First-principles data

SnSi₇C₈ (P3m1), +3% [11-20] uniaxial strain
functional: DFT (PBE)
E(ε) − E(0): 11.94 meV atom⁻¹
uniaxial stress (tension positive): 11.21 GPa

WNbCrN₃ (Imm2)
functional: DFT-LDA
remark: doubtful: it includes the strain energy of another functional's geometry
ΔHf: -0.8 eV/atom

SnSi₂CO₈ (P-4m2)
functional: DFT (PBEsol)
density: 2.511 g/cc
mean distance to the closest neighbouring atom: 1.536 Å
lattice parameter a: 5.159 Å
unit-cell parameter c: 7.824 Å
mean C-site bond distance (CN = 4): 1.388 Å

4H-ZnS (P63mc), +1.6% biaxial strain in the (0001) plane
functional: DFT (PBEsol)
perpendicular strain ε⊥ along the (0001) normal: -1.017 %

RhCo₂ (P-3m1)
functional: DFT (PBEsol)
lattice parameter a: 2.568 Å
unit-cell parameter c: 6.152 Å
density: 10.44 g/cc
mean distance to the closest neighbouring atom: 2.467 Å

GeSi₃O₈ (C2/m), biaxially strained by -1% in the (010) plane
functional: PET-MAD-S 1.6 (machine-learned potential)
volume: 8 Å^3/atom

zinc-blende InAs (F-43m), -1.2% biaxial strain in the (111) plane
functional: PBEsol+D3(BJ)
remark: without LO-TO splitting
highest optical phonon frequency at Γ: 226 cm-1
measured: unstrained InAs (F-43m): highest zone-centre phonon = 214.8 cm⁻¹

AgSbS₂ (R3m)
functional: DFT (PBEsol)
ΔHf: -0.1 eV/atom
measured: AgSbS2 (phase not stated): formation enthalpy = -103 kJ/mol, or -0.267 eV/atom (298 K, EMF)

CoCuAl₂ (Cmme), biaxially strained by +3% in the (001) plane
functional: RPBE
mean density of states in a window of roughly ±0.2 eV centred on EF: 0.139 states/eV per atom

Hg2ClI (I4mm)
functional: r2SCAN meta-GGA
volume: 33 Å^3/atom

cubic AlP, biaxially strained by +1.5% in the (001) plane
functional: RPBE
static dielectric constant κ: 10
measured: unstrained AlP (F-43m): static permittivity = 9.8 (compilation)

PbSi₅C₆ (P3m1), (10-10) plane strained biaxially by +1.6%, remaining dimensions unchanged
functional: DFT (PBE)
theoretical band gap Eg: 0.1 eV

ZrGeO₄ (R-3m), under +3.6% shear between [1-100] and [0001]
functional: DFT (PBEsol)
remark: doubtful
hole eff. mass (directional harmonic avg.): 2.426 m₀

NbSiC2 (P3m1)
functional: SevenNet-0 (machine-learned potential)
GH: 65.30 GPa
Young's modulus (Voigt–Reuss–Hill average): 178.4 GPa
elastic stiffness c11: 318.4 GPa
elastic stiffness c12: 153.6 GPa
elastic stiffness c13: 171.2 GPa
elastic stiffness c33: 375.1 GPa

HfGeO₄ (P-42₁m)
functional: DFT (PBEsol)
bulk modulus B: 223 GPa
measured: HfGeO4 (I41/a): bulk modulus = 242 GPa

PbCaTi₂O₆ (P4/mmm)
functional: r2SCAN meta-GGA
theoretical minimum direct energy gap: 2.397 eV

Ba₂ZrPbO₆ (P4/mmm)
functional: DFT-LDA
ΔHf: -2.9 eV/atom

HfSn₃O₈ (P2/m)
functional: DFT (PBE)
density: 7.250 g/cc
mean distance to the closest neighbouring atom: 2.092 Å
lattice parameter a: 4.846 Å
lattice constant b: 3.233 Å
unit-cell parameter c: 9.688 Å
lattice angle β of the conventional cell: 90.21 °

Hf₂Zr₅CN₆ (Cm), (001) plane strained biaxially by +2.4%, remaining dimensions unchanged
functional: DFT (PBE)
mean density of states in a window of roughly ±0.4 eV centred on EF: 0.303 states/eV per atom

TiPb₃O₆ (P4/mmm)
functional: SevenNet-l3i5 (machine-learned potential)
ΔHf: -1.5 eV/atom

BaSrPb₂O₆ (Fm-3m), fixed BaSrTi₂O₆ cell
functional: DFT (PBEsol)
speed of sound (longitudinal, polycrystalline): 6.967 km/s
transverse wave speed cT in a polycrystalline solid: 3.378 km/s
ΘD (elastic): 490.2 K

Ta₂ZrCN₂ (Pm), fixed Ta₂NbCN₂ cell
functional: DFT-LDA
mean density of states in a window of roughly ±0.2 eV centred on EF: 0.434 states/eV per atom

PdNi₃Si₄ (Pm)
functional: GFN1-xTB (tight binding)
remark: doubtful: it relaxed to a cell whose proportions differ from the given one's by over 8%
volume: 14 Å^3/atom

CsScMnF₆ (Imma)
functional: PBE+U
ΔHf: -3.6 eV/atom

Al₄As₃Sb (Cm)
functional: DFT (PBEsol)
remark: doubtful: it includes the strain energy of another functional's geometry
ΔHf: -0.3 eV/atom

Pb₅C₃Ge₂ (P3m1), under 3 GPa pressure
functional: r2SCAN meta-GGA
mean density of states in a window of roughly ±0.2 eV centred on EF: 0.206 states/eV per atom

ZrMo₂ Laves phase
functional: DFT (PBEsol)
volume: 18 Å^3/atom
measured: volume = 17.92 Å³/atom (diffraction)

TaNbCN (P-6), +1.5% biaxial strain in the (11-20) plane
functional: DFT (PBE)
mean density of states in a window of roughly ±0.4 eV centred on EF: 0.357 states/eV per atom
E(ε) − E(0): 8.056 meV atom⁻¹
mean in-plane stress (negative in compression): 7.379 GPa

NiAs-type CrSb (P6₃/mmc), +2% [11-20] uniaxial strain
functional: DFT (PBE)
mean density of states in a window of roughly ±0.2 eV centred on EF: 0.552 states/eV per atom
average Fermi velocity: 4.664 10⁵ m/s
near-EF spin polarization: 34.35 %
maximum site-projected spin moment: 2.868 μB
E(ε) − E(0): 2.334 meV atom⁻¹
uniaxial stress (tension positive): 1.849 GPa
measured: unstrained CrSb (B8_1 (NiAs type), P63/mmc): ordered moment = 2.7 μB (for Cr, given as 2S, below Neel point, neutron diffraction)

HfZrTiO₆ (P3m1)
functional: DFT (PBEsol)
remark: doubtful: it includes the strain energy of another functional's geometry
ΔHf: -3.3 eV/atom

AuAg₈In₂Sb (Amm2)
functional: DFT (PBEsol)
ΔHf: 0.0 eV/atom

Ti₈C₅ (R-3m), under 16 GPa pressure
functional: revPBE
theoretical band gap Eg: 0.0 eV